Compound  Space group  System  measured  Method  Result
ZrMoSiGe  Pmm2  on the lattice of TiMoSiGe  -  GGA-PBEsol  density of states within about 0.2 eV of the Fermi level 0.525 states/eV per atom
tetragonal Y$_2$TiRh$_3$  #123  at the lattice parameters of Sc$_2$TiRh$_3$  -  HISS  density of states within about 0.2 eV of the Fermi level 0.485 states/eV per atom
tetragonal TaAu$_3$Al$_2$  #123  -  -  optPBE-vdW  density of states within about 0.2 eV of the Fermi level 0.346 states/eV per atom
VNb  P4/nmm  -  -  HSE  density of states within about 0.2 eV of the Fermi level 1.185 states/eV per atom; mean Fermi velocity 4.677 10⁵ m/s
tetragonal W$_3$Si$_4$  #139  -  -  HSE  density of states within about 0.2 eV of the Fermi level 0.145 states/eV per atom
IrAgCu3  Cm  +3.6% biaxial strain in the (001) plane, other dimensions held  -  r2SCAN+rVV10  density of states within about 0.2 eV of the Fermi level 0.576 states/eV per atom
hexagonal ScTaN$_2$  #194  -  -  WC  density of states within about 0.2 eV of the Fermi level 0.023 states/eV per atom
hexagonal YZrNi$_4$Al$_2$  #187  -  -  r²SCAN  density of states within about 0.2 eV of the Fermi level 0.694 states/eV per atom
hexagonal CuAl$_4$  #187  -  -  rSCAN  density of states within about 0.2 eV of the Fermi level 0.389 states/eV per atom
hexagonal YHf$_2$B$_6$  #191  at the lattice parameters of ScHf$_2$B$_6$  -  GGA-PBEsol  density of states within about 0.2 eV of the Fermi level 0.145 states/eV per atom
Hf2TiTe6  P-3m1  +1% biaxial strain in the (0001) plane  -  r2SCAN-L  density of states within about 0.2 eV of the Fermi level 0.293 states/eV per atom
hexagonal MoAlB$_4$  #191  uniaxially strained by -2.4% along [1$\bar{1}$00]  -  GGA-PBEsol  density of states within about 0.2 eV of the Fermi level 0.365 states/eV per atom; energy relative to the unstrained cell 8.647 meV/atom; uniaxial stress, positive in tension -13.66 GPa
tetragonal TaRh  #123  at the lattice parameters of TaPt  -  HSE  density of states within about 0.2 eV of the Fermi level 0.604 states/eV per atom; mean Fermi velocity 8.629 10⁵ m/s
tetragonal nickel disilicide (NiSi$_2$)  #123  -  -  GGA-PBEsol  density of states within about 0.2 eV of the Fermi level 0.373 states/eV per atom; mean Fermi velocity 6.531 10⁵ m/s
NiAs-type AuSn  -  biaxially strained by -1.2% in the (0001) plane  -  GGA-PBEsol  density of states within about 0.2 eV of the Fermi level 0.329 states/eV per atom; mean Fermi velocity 11.52 10⁵ m/s; energy relative to the unstrained cell 3.378 meV/atom; mean in-plane stress, positive in tension -1.989 GPa
RuNiMgGa  F-43m  -  -  GGA-PBEsol  density of states within about 0.2 eV of the Fermi level 0.409 states/eV per atom; mean Fermi velocity 5.431 10⁵ m/s; shear modulus (Hill average) 79.12 GPa; Young's modulus (Hill average) 203.9 GPa; elastic constant C11 235.9 GPa; elastic constant C12 122.8 GPa
rhombohedral TaNiSi$_4$  #166  -  -  WC  density of states within about 0.2 eV of the Fermi level 0.448 states/eV per atom
hexagonal AuZn$_5$  #189  -  -  GGA-PBEsol  density of states within about 0.2 eV of the Fermi level 0.173 states/eV per atom; shear modulus (Hill average) 53.13 GPa; Young's modulus (Hill average) 137.9 GPa; elastic constant C11 190.2 GPa; elastic constant C12 62.32 GPa; elastic constant C13 88.46 GPa
tetragonal NiPt  #123  at the lattice parameters of RuPt  unstrained Ni0.5Pt0.5 (alloy, Fm-3m): ordered moment 0.28 μB (for Ni, magnetic diffuse neutron scattering)  r²SCAN  density of states within about 0.2 eV of the Fermi level 1.169 states/eV per atom; mean Fermi velocity 3.684 10⁵ m/s; spin polarisation near the Fermi level -68.08 %; largest spin moment on one atom 1.036 μB
cubic LuCu$_4$In  #216  biaxially strained by +3.6% in the (001) plane  -  HSE  density of states within about 0.2 eV of the Fermi level 0.098 states/eV per atom; energy relative to the unstrained cell 20.19 meV/atom; mean in-plane stress, positive in tension 5.547 GPa
tetragonal NaIn$_3$  #139  -  -  AM05  density of states within about 0.2 eV of the Fermi level 0.430 states/eV per atom; mean Fermi velocity 10.15 10⁵ m/s
tetragonal Zr$_2$Ge  #140  -  -  optB86b-vdW  density of states within about 0.2 eV of the Fermi level 0.505 states/eV per atom
tetragonal Hf$_4$CoAg  #123  -  -  r²SCAN  density of states within about 0.2 eV of the Fermi level 0.587 states/eV per atom; spin polarisation near the Fermi level -3.42 %; largest spin moment on one atom 1.404 μB
trigonal CuAg  #164  -  -  DFT-LDA  density of states within about 0.2 eV of the Fermi level 0.302 states/eV per atom